We ran SevenNet-0 (machine-learned potential) on monoclinic zirconium dioxide (P21/c, no. 14) and found that its volume is 12.2 Å³ per atom. Experimentally, ZrO2 (P21/c) has a volume of 11.72 Å³/atom (diffraction).

We ran PBEsol on Ta10Ge5Si (Fmm2) (+2.4% biaxial strain in the (001) plane, other dimensions held) and found that its mean distance to the nearest neighbour is 2.640 Å, its shortest distance from Ge to its first shell of neighbours is 2.520 Å and its longest distance from Ge to its first shell of neighbours is 3.056 Å.

When Heusler VFe2Al ((110) in-plane biaxial strain of -1%) is calculated with PBE, the lowest optical phonon at the zone centre (negative if imaginary) is 235.9 cm⁻¹.

We ran LDA on TaW2MoTe8 (Pmm2, no. 25) and found that its computed band gap is 0.00 eV.

When ZrSi2O6 (C222, no. 21) (with the lattice vectors of GeSi2O6) is calculated with PBE (remark: doubtful), the hole mass (harmonic mean over directions) is 2.037 m_e.

When Ti2Nb2MoN5 (Cm) is calculated with PET-OMAD-S (machine-learned potential), the bulk modulus is 282 GPa.

When GaScAlInN4 (Cm, no. 8) is calculated with RPBE (remark: doubtful), the mean electron mass is 0.21 electron masses.

When Hf4S7Se (P3m1) (-1.5% biaxial strain in the (0001) plane) is calculated with PBE+D3(BJ) (remark: without LO-TO splitting), the top optical phonon is 334 cm⁻¹.

We ran r2SCAN on ScCu2InO4 (C2/m, no. 12) and found that its computed smallest direct gap is 1.584 eV.

We ran LDA on GaB5N3P3 (Amm2, no. 38) and found that its hole mass (harmonic mean over directions) is 0.141 m_e.

We ran PBE+D3(BJ) on MnBi2Te4 (R-3m) (+3% uniaxial strain along [11-20]) (remark: not the ground state) and found that its largest spin moment on one atom is 4.255 μB, its energy relative to the unstrained cell is 4.051 meV/atom and its uniaxial stress, positive in tension is 1.407 GPa. In experiments on unstrained MnBi2Te4 (R-3m), the ordered moment is 4.04 μB (for Mn, 10 K, neutron powder diffraction).

When a freestanding sheet of ZrHf2S6 is calculated with HSE06@PBE, the electron affinity is 4.79 eV.

When TiTaMoCo9 (P4mm, no. 99) is calculated with RPBE, the density of states within about 0.4 eV of the Fermi level is 1.002 states/eV per atom.

We ran vdW-DF2 on CaF2-type cobalt disilicide ((110) in-plane biaxial strain of -0.75%) and found that its density of states within about 0.2 eV of the Fermi level is 0.392 states/eV per atom, its mean Fermi velocity is 6.785 10⁵ m/s, its energy relative to the unstrained cell is 1.179 meV/atom and its mean in-plane stress, positive in tension is -1.942 GPa.

We ran GFN1-xTB (tight binding) on GaAl6As6Sb (R3m, no. 160) ((0001) in-plane biaxial strain of -0.5%) and found that its volume is 22.4 Å³ per atom.

When In2TlAlSb4 (P-4m2, no. 115) is calculated with vdW-DF-cx, the volume is 34.6 Å³ per atom.

We ran PBEsol on InLiO (C2/m, no. 12) and found that its energy of formation is -1.11 eV per atom.

We ran PBE on Cr2Zn9Si3 (P-3m1, no. 164) and found that its volume is 14.9 Å³ per atom.

We ran PBEsol on ScAlN2 (Cm, no. 8) (-3% uniaxial deformation along [001]) and found that its hole mass (harmonic mean over directions) is 0.749 m_e.

When aluminum is calculated with PBEsol, the density of states within about 0.2 eV of the Fermi level is 0.382 states/eV per atom and the mean Fermi velocity is 14.81 10⁵ m/s.

When Mg2Cd2CaZnO6 (Cm) is calculated with LDA, the mean electron mass is 0.25 electron masses.

We ran PET-MAD-S 1.6 (machine-learned potential) on Au2ZnGeS4 (I-42m, no. 121) and found that its volume is 21.0 Å³ per atom.

When lead metastannate (Pm-3m, no. 221) (with the lattice vectors of BaSnO3) is calculated with PBE (remark: doubtful), the computed band gap is 0.47 eV. Measurements on unstrained PbSnO3 (Fd-3m) find a band gap of 2.8 eV (powder, UV-vis diffuse reflectance).

When CuPt-ordered Ga2PAs is calculated with PBE, the lattice constant a is 3.977 Å, the lattice constant c is 19.50 Å, the density is 4.577 g/cm³ and the mean distance to the nearest neighbour is 2.411 Å.